Computed values

- InTi$_{2}$ (Cmcm, #63), (001)-plane biaxial strain: -0.75%: HSEsol DOS within ~0.2 eV of E$_{F}$ 0.484 states/eV per atom, strain-induced change in total energy 1.878 meV/atom, mean in-plane normal stress in the tension-positive convention -2.318 GPa
- PtTa$_{3}$N (Pm$\bar{3}$m, #221): GGA-PBEsol formation energy from the elements -0.76 eV atom⁻¹
- In$_{2}$Ti$_{2}$N (R$\bar{3}$m, #166): r²SCAN (remark: without LO-TO splitting) highest optical phonon frequency at Γ 560 cm-1
- ZnSe: GGA-PBEsol mean phonon thermal conductivity κ$_{ph}$ at a temperature of 300 K 19.51 W/mK, isotopically pure lattice thermal conductivity κ$_{pure}$ at 300 K, averaged over x, y and z 20.53 W/mK [lab value: thermal conductivity = 19 W/(m K) (300 K)]
- GaIn$_{4}$P$_{3}$Sb$_{2}$ (Imm2, #44): PET-OMat-S (machine-learned potential) average volume per atom 29.0 A^3/atom
- Mn$_{2}$Sr$_{2}$OSe$_{2}$F$_{2}$ (I4/mmm, #139): GGA-PBEsol minimum optical phonon frequency ω$_{min}$ at the Γ point (imaginary modes negative) 50.96 cm-1
- CrCl$_{3}$ (R$\bar{3}$c, #167), in the MoCl$_{3}$ lattice: PBEsol+DMFT max. long-lived d moment (PM state) 3.074 Bohr magnetons, largest equal-time local magnetic moment of any d shell 3.229 Bohr magnetons
- Ge2BiSbSe5 (Cm): GGA-PBEsol formation energy from the elements -0.24 eV atom⁻¹
- Cd$_{5}$Pt (P$\bar{6}$2m, #189), in the PtAg$_{5}$ lattice: LDA+SOC DOS within ~0.2 eV of E$_{F}$ 0.267 states/eV per atom
- Sr$_{2}$Sb$_{5}$As (Cm, #8): GGA-PBEsol average volume per atom 31.1 A^3/atom
- TiAg3S4 (P-43m): GGA-PBEsol minimum optical phonon frequency ω$_{min}$ at the Γ point (imaginary modes negative) 44.11 cm-1
- HfLi$_{2}$Br$_{2}$I$_{4}$ (C2/m, #12): AM05 (remark: doubtful) average electron effective mass 1.19 m_e